* orthorhombic ordered In$_{0.2}$Al$_{0.8}$N (space group Imm2, orthorhombic): DFT-r2SCAN bulk modulus 195 GPa
* rhombohedral strontium hexafluorogermanate (space group R-3m, rhombohedral): DFT-PBEsol elastic Debye temperature 318.5 K
* MgYCo4 (space group F-43m): DFT-PBEsol density 7.013 g/cm³, mean distance to the nearest neighbour 2.576 Å, lattice constant a 6.914 Å, mean distance from the Co site to its 6 nearest neighbours 2.444 Å
* orthorhombic AuMoRu (space group Fmm2, orthorhombic): MACE-MPA-0 (machine-learned potential) highest zone-centre vibration of the computed cell 177.3 cm⁻¹
* tetragonal AgSeTl (space group P4/nmm, tetragonal): r²SCAN+SOC volume 25.7 Å³ per atom [experiment: AgSeTl (Pnma): volume 25.11 Å³/atom (diffraction)]
* monoclinic Br$_4$K$_2$RbTl (space group P2/m, monoclinic): RS-DDH+SOC calculated band gap 5.72 eV
* GaAlN2 (space group P-4m2), at 5 GPa: DFT-PBEsol lowest optical phonon at the zone centre (negative if imaginary) 161.4 cm⁻¹, mean lattice thermal conductivity at 300 K 118.6 W/(m K), lattice thermal conductivity across the c axis at 300 K 137.7 W/(m K), lattice thermal conductivity along the c axis at 300 K 80.42 W/(m K), mean lattice thermal conductivity at 300 K with a single isotope of each element 127.9 W/(m K)
* trigonal Ba$_3$O$_9$PbZr$_2$ (space group P-3m1, trigonal), -0.75% isotropic strain within the (0001) plane: DFT-r2SCAN static dielectric constant 39.2
* tetragonal CGe$_2$Pt$_3$Ti$_3$ (space group I-4m2, tetragonal): HSEsol calculated smallest direct gap 1.309 eV
* AuAgIn3Sn (space group Pmm2): PET-MAD-S 1.6 (machine-learned potential) volume 24.3 Å³ per atom
* ZnIn2GeN4 (space group I-42m): AM05 formation energy -0.15 eV per atom
* monoclinic BIn$_3$P$_2$Sb$_2$ (space group Cm, monoclinic): OFR2 formation energy 0.05 eV per atom
* tetragonal Al$_2$BGaN$_4$ (space group I-42m, tetragonal), under 9 GPa pressure: DFT-r2SCAN (remark: without LO-TO splitting) highest zone-center phonon frequency 845 cm⁻¹
* orthorhombic B$_2$CoIr$_2$Sc (space group Cccm, orthorhombic), -1% isotropic strain within the (010) plane: DFT-PBEsol density of states within about 0.4 eV of the Fermi level 0.454 states/eV per atom, energy relative to the unstrained cell 3.669 meV/atom, mean in-plane stress, positive in tension -4.960 GPa
* CsCP (space group R3m): DFT-r2SCAN formation energy 0.39 eV per atom
* tetragonal AsZr$_2$ (space group I4/mmm, tetragonal), under uniaxial strain of +2% in the [001] direction: DFT-r2SCAN lowest optical phonon at the zone centre (negative if imaginary) 96.79 cm⁻¹
* rhombohedral B$_4$PSb$_3$ (space group R3m, rhombohedral): DFT-PBEsol formation energy 0.27 eV per atom
* tetragonal iron mononitride (space group I4/mmm, tetragonal): PBEsol+DMFT largest lasting moment of a d shell in the paramagnet 1.860 μB, largest instantaneous moment of a d shell 2.444 μB, mass enhancement of the quasiparticles 3.878
* orthorhombic hafnium germanate (space group Cmmm, orthorhombic), +1% isotropic strain within the (001) plane: DFT-r2SCAN lattice constant a 6.551 Å, lattice constant b 6.690 Å, lattice constant c 3.026 Å, density 7.892 g/cm³, mean distance to the nearest neighbour 1.942 Å, shortest distance from O to its first shell of neighbours 1.903 Å
* BaSr2CaS4 (space group P2/m): PET-MAD-S 1.6+D3(BJ) (machine-learned potential) volume 27.5 Å³ per atom
* trigonal BeHSbSr (space group P3m1, trigonal), under uniaxial strain of -1.5% in the [0001] direction: DFT-HSE06 lattice constant a 4.233 Å, lattice constant c 4.845 Å, density 4.846 g/cm³, mean distance to the nearest neighbour 1.978 Å, shortest distance from Sr to its first shell of neighbours 2.489 Å, longest distance from Sr to its first shell of neighbours 2.489 Å
* tetragonal H$_4$PtSr$_2$ (space group I4/mmm, tetragonal): r²SCAN+D3(BJ) lowest optical phonon at the zone centre (negative if imaginary) 87.68 cm⁻¹, mean electronic relative permittivity 7.913, long-wavelength refractive index (mean over directions) 2.813
* cubic ordered Cs$_{0.25}$Li$_{0.75}$Br (space group Pm-3m, cubic): DFT-PBEsol mean electronic relative permittivity 3.047, long-wavelength refractive index (mean over directions) 1.746, birefringence (extraordinary less ordinary index) 0.000
* orthorhombic Ag$_4$CaP$_2$ (space group Cmmm, orthorhombic): DFT (LDA) (remark: doubtful: it includes the strain energy of another functional's geometry) formation energy -0.33 eV per atom
* tetragonal AgGa$_2$Zr (space group P4/mmm, tetragonal): DFT-HSE06 elastic Debye temperature 342.6 K
* tetragonal BeCu$_2$SnTe$_4$ (space group I-4, tetragonal): DFT-r2SCAN (remark: doubtful: the gap is so narrow that the bands may be inverted) mean electron effective mass 0.19 electron masses
* GdScO2 (space group R-3m), at 4 GPa: DFT-r2SCAN volume 16.8 Å³ per atom
* orthorhombic SSeZr (space group Pmn2$_1$, orthorhombic), at the lattice parameters of TiSSe: optB86b-vdW density of states within about 0.4 eV of the Fermi level 0.179 states/eV per atom
* monoclinic Ag$_5$AuFr$_2$S$_4$ (space group C2/m, monoclinic): PET-MAD-S 1.6 (machine-learned potential) (remark: doubtful: it relaxed to a cell whose proportions differ from the given one's by over 8%) bulk modulus 13 GPa
* rhombohedral Al$_3$BGaSb$_5$ (space group R3m, rhombohedral): SevenNet-l3i5 (machine-learned potential) elastic constant C44 17.26 GPa, Poisson's ratio (Hill average) 0.343, Vickers hardness (empirical estimate) 2.974 GPa, longitudinal speed of sound in a polycrystal 4.209 km/s, transverse speed of sound in a polycrystal 2.059 km/s, elastic Debye temperature 228.0 K
* cubic Cl$_6$K$_2$Si (space group Fm-3m, cubic), at the lattice parameters of Rb$_2$SiCl$_6$: N12 calculated smallest direct gap 3.708 eV
* rhombohedral GaHf$_2$Mn$_3$ (space group R-3m, rhombohedral), +0.5% isotropic strain within the (0001) plane: DFT-PBEsol volume 14.1 Å³ per atom